Calculated properties

monoclinic Rb3ScTe3 [No. 12], temperature: 300 by Boltzmann equation in the hybrid HSE06 -> average κL at 300 K (HSE06, BTE) 0.31 W/(m·K), smallest principal value of the HSE06 BTE lattice thermal conductivity tensor at 300 K 0.27 W/(m·K), ratio of maximum to minimum directional lattice thermal conductivity at 300 K from the Boltzmann transport equation with HSE06 1.48, average frequency-normalised phonon broadening at 300 K at the HSE06 level 7.3 %, relative coherence contribution to the lattice thermal conductivity at 300 K (HSE06) 32 %
BaSnIr2O6 [Cmcm], temperature: 300 by Boltzmann equation in the hybrid HSE06 -> average κL at 300 K (HSE06, BTE) 13.63 W/(m·K), smallest eigenvalue of the HSE06 κl tensor at 300 K 2.79 W/(m·K), HSE06 anisotropy ratio (max/min) of the lattice thermal conductivity at 300 K 7.2, average frequency-normalised phonon broadening at 300 K at the HSE06 level 0.8 %, κC/(κP + κC) at 300 K (phonon BTE, HSE06) 2.96 %
2H-CuAlO2 [No. 194], temperature: 300, grain: 20 by Boltzmann equation in the hybrid HSE06 -> average κL at 300 K (HSE06, BTE) 60.64 W/(m·K), smallest principal value of the HSE06 BTE lattice thermal conductivity tensor at 300 K 51.23 W/(m·K), ratio of maximum to minimum directional lattice thermal conductivity at 300 K from the Boltzmann transport equation with HSE06 1.55, average fractional linewidth Γ/ω at T = 300 K from the HSE06 phonon BTE 0.81 %, κC/(κP + κC) at 300 K (phonon BTE, HSE06) 0.40 %, isotropically averaged κph for 20 nm grains at 300 K at the HSE06 level 16.1 W/(m·K); vs experiment: CuAlO2 (delafossite, R-3m): thermal conductivity = 3.5 W/(m K) (298 K)
orthorhombic Al2O3 [No. 62], temperature: 300, grain: 20 by Boltzmann equation in the hybrid HSE06 -> average κL at 300 K (HSE06, BTE) 31.55 W/(m·K), smallest principal value of the HSE06 BTE lattice thermal conductivity tensor at 300 K 21.83 W/(m·K), ratio of maximum to minimum directional lattice thermal conductivity at 300 K from the Boltzmann transport equation with HSE06 2.02, average fractional linewidth Γ/ω at T = 300 K from the HSE06 phonon BTE 0.74 %, κC/(κP + κC) at 300 K (phonon BTE, HSE06) 1.95 %, isotropically averaged κph for 20 nm grains at 300 K at the HSE06 level 11.2 W/(m·K); vs experiment: Al2O3 (phase not stated): thermal conductivity = 0.29 W/(cm K) (ceramic, 99 wt% Al2O3)
tetragonal LiIn2PTe2 [No. 119], temperature: 300 by Boltzmann equation in the hybrid HSE06 -> average κL at 300 K (HSE06, BTE) 8.81 W/(m·K), smallest principal value of the HSE06 BTE lattice thermal conductivity tensor at 300 K 3.47 W/(m·K), ratio of maximum to minimum directional lattice thermal conductivity at 300 K from the Boltzmann transport equation with HSE06 3.31, average fractional linewidth Γ/ω at T = 300 K from the HSE06 phonon BTE 0.82 %, κC/(κP + κC) at 300 K (phonon BTE, HSE06) 0.63 %
rhombohedral ZnTcO3 [No. 161], temperature: 300 by Boltzmann equation in the hybrid HSE06 (remark: without scattering by spins) -> average κL at 300 K (HSE06, BTE) 6.12 W/(m·K), smallest principal value of the HSE06 BTE lattice thermal conductivity tensor at 300 K 5.59 W/(m·K), ratio of maximum to minimum directional lattice thermal conductivity at 300 K from the Boltzmann transport equation with HSE06 1.28
Al2(CN2)3 [R-3c], temperature: 300 by Boltzmann equation in the hybrid HSE06 -> average κL at 300 K (HSE06, BTE) 13.55 W/(m·K), smallest principal value of the HSE06 BTE lattice thermal conductivity tensor at 300 K 11.76 W/(m·K), ratio of maximum to minimum directional lattice thermal conductivity at 300 K from the Boltzmann transport equation with HSE06 1.46, average fractional linewidth Γ/ω at T = 300 K from the HSE06 phonon BTE 1.22 %, κC/(κP + κC) at 300 K (phonon BTE, HSE06) 5.07 %
G-La2Si2O7 [P21/c], temperature: 300 by Boltzmann equation in the hybrid HSE06 -> average κL at 300 K (HSE06, BTE) 1.44 W/(m·K), smallest principal value of the HSE06 BTE lattice thermal conductivity tensor at 300 K 1.38 W/(m·K), ratio of maximum to minimum directional lattice thermal conductivity at 300 K from the Boltzmann transport equation with HSE06 1.09, average fractional linewidth Γ/ω at T = 300 K from the HSE06 phonon BTE 3.02 %, κC/(κP + κC) at 300 K (phonon BTE, HSE06) 32.12 %
orthorhombic HgAl2SiAs4 [No. 31], temperature: 300, grain: 50 by Boltzmann equation in the hybrid HSE06 -> average κL at 300 K (HSE06, BTE) 6.32 W/(m·K), smallest principal value of the HSE06 BTE lattice thermal conductivity tensor at 300 K 5.36 W/(m·K), ratio of maximum to minimum directional lattice thermal conductivity at 300 K from the Boltzmann transport equation with HSE06 1.28, average fractional linewidth Γ/ω at T = 300 K from the HSE06 phonon BTE 0.78 %, κC/(κP + κC) at 300 K (phonon BTE, HSE06) 1.65 %, isotropically averaged κph for 50 nm grains at 300 K at the HSE06 level 2.3 W/(m·K)
monoclinic Zn2HfTiN4 [No. 7], temperature: 300 by Boltzmann equation in the hybrid HSE06 -> average κL at 300 K (HSE06, BTE) 19.86 W/(m·K), smallest eigenvalue of the HSE06 κl tensor at 300 K 19.2 W/(m·K), ratio of maximum to minimum directional lattice thermal conductivity at 300 K from the Boltzmann transport equation with HSE06 1.08, average fractional linewidth Γ/ω at T = 300 K from the HSE06 phonon BTE 1.25 %, κC/(κP + κC) at 300 K (phonon BTE, HSE06) 0.84 %
Sr2LaAlO5 [P21/c], temperature: 300 by Boltzmann equation in the hybrid HSE06 -> average κL at 300 K (HSE06, BTE) 2.01 W/(m·K), smallest principal value of the HSE06 BTE lattice thermal conductivity tensor at 300 K 1.77 W/(m·K), ratio of maximum to minimum directional lattice thermal conductivity at 300 K from the Boltzmann transport equation with HSE06 1.31, average fractional linewidth Γ/ω at T = 300 K from the HSE06 phonon BTE 3.67 %, κC/(κP + κC) at 300 K (phonon BTE, HSE06) 28.34 %
spinel ZnCo2O4, temperature: 300 by Boltzmann equation in the hybrid HSE06 -> average κL at 300 K (HSE06, BTE) 65.30 W/(m·K), smallest eigenvalue of the HSE06 κl tensor at 300 K 65.3 W/(m·K), ratio of maximum to minimum directional lattice thermal conductivity at 300 K from the Boltzmann transport equation with HSE06 1.00, average fractional linewidth Γ/ω at T = 300 K from the HSE06 phonon BTE 0.31 %, κC/(κP + κC) at 300 K (phonon BTE, HSE06) 1.06 %
monoclinic La2GaAlO6 [No. 14], temperature: 300 by Boltzmann equation in the hybrid HSE06 -> average κL at 300 K (HSE06, BTE) 4.48 W/(m·K), smallest principal value of the HSE06 BTE lattice thermal conductivity tensor at 300 K 3.86 W/(m·K), ratio of maximum to minimum directional lattice thermal conductivity at 300 K from the Boltzmann transport equation with HSE06 1.32, average fractional linewidth Γ/ω at T = 300 K from the HSE06 phonon BTE 2.97 %, κC/(κP + κC) at 300 K (phonon BTE, HSE06) 17.81 %
orthorhombic GeO2 [No. 31], temperature: 300 by Boltzmann equation in the hybrid HSE06 -> average κL at 300 K (HSE06, BTE) 26.31 W/(m·K), smallest eigenvalue of the HSE06 κl tensor at 300 K 14.13 W/(m·K), HSE06 anisotropy ratio (max/min) of the lattice thermal conductivity at 300 K 3.1, average frequency-normalised phonon broadening at 300 K at the HSE06 level 0.9 %, κC/(κP + κC) at 300 K (phonon BTE, HSE06) 3.55 %; vs experiment: GeO2 (P42/mnm): thermal conductivity = 52.9 W/(m K) (film, 1100 nm, along c, 300 K, time-domain thermoreflectance)
chalcopyrite-type LiPN2, temperature: 300 by Boltzmann equation in the hybrid HSE06 -> average κL at 300 K (HSE06, BTE) 44.04 W/(m·K), smallest eigenvalue of the HSE06 κl tensor at 300 K 42.0 W/(m·K), ratio of maximum to minimum directional lattice thermal conductivity at 300 K from the Boltzmann transport equation with HSE06 1.16, average fractional linewidth Γ/ω at T = 300 K from the HSE06 phonon BTE 0.52 %, κC/(κP + κC) at 300 K (phonon BTE, HSE06) 0.92 %
rhombohedral Co3InSnS2 [No. 166], temperature: 300 by Boltzmann equation in the hybrid HSE06 -> average κL at 300 K (HSE06, BTE) 7.48 W/(m·K), smallest principal value of the HSE06 BTE lattice thermal conductivity tensor at 300 K 4.44 W/(m·K), ratio of maximum to minimum directional lattice thermal conductivity at 300 K from the Boltzmann transport equation with HSE06 2.03, average fractional linewidth Γ/ω at T = 300 K from the HSE06 phonon BTE 1.49 %, κC/(κP + κC) at 300 K (phonon BTE, HSE06) 2.19 %
monoclinic Cs4Cu2Cd5S8 [No. 5], temperature: 300 by Boltzmann equation in the hybrid HSE06 -> average κL at 300 K (HSE06, BTE) 0.45 W/(m·K), smallest principal value of the HSE06 BTE lattice thermal conductivity tensor at 300 K 0.35 W/(m·K), ratio of maximum to minimum directional lattice thermal conductivity at 300 K from the Boltzmann transport equation with HSE06 1.48, average frequency-normalised phonon broadening at 300 K at the HSE06 level 5.4 %, relative coherence contribution to the lattice thermal conductivity at 300 K (HSE06) 38 %
scheelite-type SrCrO4, temperature: 300 by Boltzmann equation in the hybrid HSE06 -> average κL at 300 K (HSE06, BTE) 2.13 W/(m·K), smallest principal value of the HSE06 BTE lattice thermal conductivity tensor at 300 K 1.65 W/(m·K), ratio of maximum to minimum directional lattice thermal conductivity at 300 K from the Boltzmann transport equation with HSE06 1.43, average frequency-normalised phonon broadening at 300 K at the HSE06 level 2.7 %, κC/(κP + κC) at 300 K (phonon BTE, HSE06) 14.45 %
liberite (Li2BeSiO4), temperature: 300 by Boltzmann equation in the hybrid HSE06 -> average κL at 300 K (HSE06, BTE) 24.63 W/(m·K), smallest principal value of the HSE06 BTE lattice thermal conductivity tensor at 300 K 22.86 W/(m·K), ratio of maximum to minimum directional lattice thermal conductivity at 300 K from the Boltzmann transport equation with HSE06 1.15, average fractional linewidth Γ/ω at T = 300 K from the HSE06 phonon BTE 0.73 %, κC/(κP + κC) at 300 K (phonon BTE, HSE06) 1.82 %
trigonal CaMg2P2 [No. 164], temperature: 300 by Boltzmann equation in the hybrid HSE06 -> average κL at 300 K (HSE06, BTE) 8.04 W/(m·K), smallest principal value of the HSE06 BTE lattice thermal conductivity tensor at 300 K 7.32 W/(m·K), ratio of maximum to minimum directional lattice thermal conductivity at 300 K from the Boltzmann transport equation with HSE06 1.15, average fractional linewidth Γ/ω at T = 300 K from the HSE06 phonon BTE 1.15 %, κC/(κP + κC) at 300 K (phonon BTE, HSE06) 1.41 %
orthorhombic AlSbO4 [No. 65], temperature: 300 by Boltzmann equation in the hybrid HSE06 -> average κL at 300 K (HSE06, BTE) 43.35 W/(m·K), smallest eigenvalue of the HSE06 κl tensor at 300 K 26.2 W/(m·K), ratio of maximum to minimum directional lattice thermal conductivity at 300 K from the Boltzmann transport equation with HSE06 2.23, average fractional linewidth Γ/ω at T = 300 K from the HSE06 phonon BTE 0.79 %, κC/(κP + κC) at 300 K (phonon BTE, HSE06) 0.61 %
orthorhombic PbHfO4 [No. 65], temperature: 300, grain: 20 by Boltzmann equation in the hybrid HSE06 -> average κL at 300 K (HSE06, BTE) 22.97 W/(m·K), smallest principal value of the HSE06 BTE lattice thermal conductivity tensor at 300 K 17.84 W/(m·K), ratio of maximum to minimum directional lattice thermal conductivity at 300 K from the Boltzmann transport equation with HSE06 1.72, average fractional linewidth Γ/ω at T = 300 K from the HSE06 phonon BTE 1.35 %, κC/(κP + κC) at 300 K (phonon BTE, HSE06) 1.19 %, isotropically averaged κph for 20 nm grains at 300 K at the HSE06 level 8.1 W/(m·K)
orthorhombic ordered Ga0.2Al0.8P [No. 36], temperature: 300, grain: 20 by Boltzmann equation in the hybrid HSE06 -> average κL at 300 K (HSE06, BTE) 40.72 W/(m·K), κC/(κP + κC) at 300 K (phonon BTE, HSE06) 0.59 %, isotropically averaged κph for 20 nm grains at 300 K at the HSE06 level 6.7 W/(m·K)
orthorhombic ordered In0.25Al0.75N [No. 31], temperature: 300, grain: 20 by Boltzmann equation in the hybrid HSE06 -> average κL at 300 K (HSE06, BTE) 79.52 W/(m·K), smallest principal value of the HSE06 BTE lattice thermal conductivity tensor at 300 K 71.49 W/(m·K), ratio of maximum to minimum directional lattice thermal conductivity at 300 K from the Boltzmann transport equation with HSE06 1.17, average fractional linewidth Γ/ω at T = 300 K from the HSE06 phonon BTE 0.30 %, κC/(κP + κC) at 300 K (phonon BTE, HSE06) 0.00 %, isotropically averaged κph for 20 nm grains at 300 K at the HSE06 level 9.2 W/(m·K)
orthorhombic BaCu2O4 [No. 69], temperature: 300 by Boltzmann equation in the hybrid HSE06 -> average κL at 300 K (HSE06, BTE) 10.39 W/(m·K), smallest principal value of the HSE06 BTE lattice thermal conductivity tensor at 300 K 2.59 W/(m·K), ratio of maximum to minimum directional lattice thermal conductivity at 300 K from the Boltzmann transport equation with HSE06 9.74, average fractional linewidth Γ/ω at T = 300 K from the HSE06 phonon BTE 1.93 %, κC/(κP + κC) at 300 K (phonon BTE, HSE06) 4.10 %
anatase-type ZrO2 [I41/amd], temperature: 300, grain: 20 by Boltzmann equation in the hybrid HSE06 -> average κL at 300 K (HSE06, BTE) 15.85 W/(m·K), smallest principal value of the HSE06 BTE lattice thermal conductivity tensor at 300 K 9.50 W/(m·K), ratio of maximum to minimum directional lattice thermal conductivity at 300 K from the Boltzmann transport equation with HSE06 2.00, average fractional linewidth Γ/ω at T = 300 K from the HSE06 phonon BTE 1.80 %, κC/(κP + κC) at 300 K (phonon BTE, HSE06) 3.00 %, isotropically averaged κph for 20 nm grains at 300 K at the HSE06 level 7.3 W/(m·K); vs experiment: ZrO2 (phase not stated): thermal conductivity = 2 W/(m K) (273 to 1473 K)
CsKPdC2 [C2/m], temperature: 300 by Boltzmann equation in the hybrid HSE06 -> average κL at 300 K (HSE06, BTE) 3.66 W/(m·K), smallest principal value of the HSE06 BTE lattice thermal conductivity tensor at 300 K 0.86 W/(m·K), ratio of maximum to minimum directional lattice thermal conductivity at 300 K from the Boltzmann transport equation with HSE06 10.71, average fractional linewidth Γ/ω at T = 300 K from the HSE06 phonon BTE 4.39 %, κC/(κP + κC) at 300 K (phonon BTE, HSE06) 8.32 %
Li2CuSb [F-43m], temperature: 300 by Boltzmann equation in the hybrid HSE06 -> average κL at 300 K (HSE06, BTE) 3.52 W/(m·K), smallest principal value of the HSE06 BTE lattice thermal conductivity tensor at 300 K 3.52 W/(m·K), ratio of maximum to minimum directional lattice thermal conductivity at 300 K from the Boltzmann transport equation with HSE06 1.00, average frequency-normalised phonon broadening at 300 K at the HSE06 level 3.4 %, κC/(κP + κC) at 300 K (phonon BTE, HSE06) 7.06 %
orthorhombic ScSbO4 [No. 65], temperature: 300 by Boltzmann equation in the hybrid HSE06 -> average κL at 300 K (HSE06, BTE) 34.22 W/(m·K), smallest principal value of the HSE06 BTE lattice thermal conductivity tensor at 300 K 18.91 W/(m·K), ratio of maximum to minimum directional lattice thermal conductivity at 300 K from the Boltzmann transport equation with HSE06 2.80, average fractional linewidth Γ/ω at T = 300 K from the HSE06 phonon BTE 0.90 %, κC/(κP + κC) at 300 K (phonon BTE, HSE06) 1.00 %
TlCuCd2Sb2Se4S2 [I-4], temperature: 300 by Boltzmann equation in the hybrid HSE06 -> average κL at 300 K (HSE06, BTE) 0.24 W/(m·K), smallest principal value of the HSE06 BTE lattice thermal conductivity tensor at 300 K 0.22 W/(m·K), ratio of maximum to minimum directional lattice thermal conductivity at 300 K from the Boltzmann transport equation with HSE06 1.25, average frequency-normalised phonon broadening at 300 K at the HSE06 level 7.3 %, relative coherence contribution to the lattice thermal conductivity at 300 K (HSE06) 58 %
orthorhombic TiSn7O16 [No. 65], temperature: 300 by Boltzmann equation in the hybrid HSE06 -> average κL at 300 K (HSE06, BTE) 24.62 W/(m·K), smallest eigenvalue of the HSE06 κl tensor at 300 K 22.6 W/(m·K), ratio of maximum to minimum directional lattice thermal conductivity at 300 K from the Boltzmann transport equation with HSE06 1.17, average fractional linewidth Γ/ω at T = 300 K from the HSE06 phonon BTE 1.06 %
BeAl2SiO6 [P42/nmc], temperature: 300 by Boltzmann equation in the hybrid HSE06 -> average κL at 300 K (HSE06, BTE) 37.64 W/(m·K), smallest principal value of the HSE06 BTE lattice thermal conductivity tensor at 300 K 24.34 W/(m·K), ratio of maximum to minimum directional lattice thermal conductivity at 300 K from the Boltzmann transport equation with HSE06 1.82, average fractional linewidth Γ/ω at T = 300 K from the HSE06 phonon BTE 0.50 %, κC/(κP + κC) at 300 K (phonon BTE, HSE06) 2.83 %